PaNi2B2C (I4/mmm), compare: mixture by PBEsol => volume in PBEsol 10.64 Å³ per atom, formation energy in PBEsol -0.538 eV per atom
titanium platinum zinc antimonide Ti3Pt3ZnSb2 (P3m1, #156), compare: mixture by PBEsol => volume in PBEsol 18.87 Å³ per atom, formation energy in PBEsol -0.699 eV per atom
Mn-Ni-Sn compound MnNiSn (F-43m, #216), compare: mixture by PBEsol => volume in PBEsol 16.13 Å³ per atom, formation energy in PBEsol -0.015 eV per atom, largest moment on an atom in PBEsol 3.16 μB
Li3NbO4 (trilithium niobate) (P2/c, #13), compare: structure by PBEsol => volume in PBEsol 9.22 Å³ per atom, formation energy in PBEsol -2.476 eV per atom [measured: Li3NbO4 (C2/m): volume = 9.39 Å³/atom (20 K, diffraction)]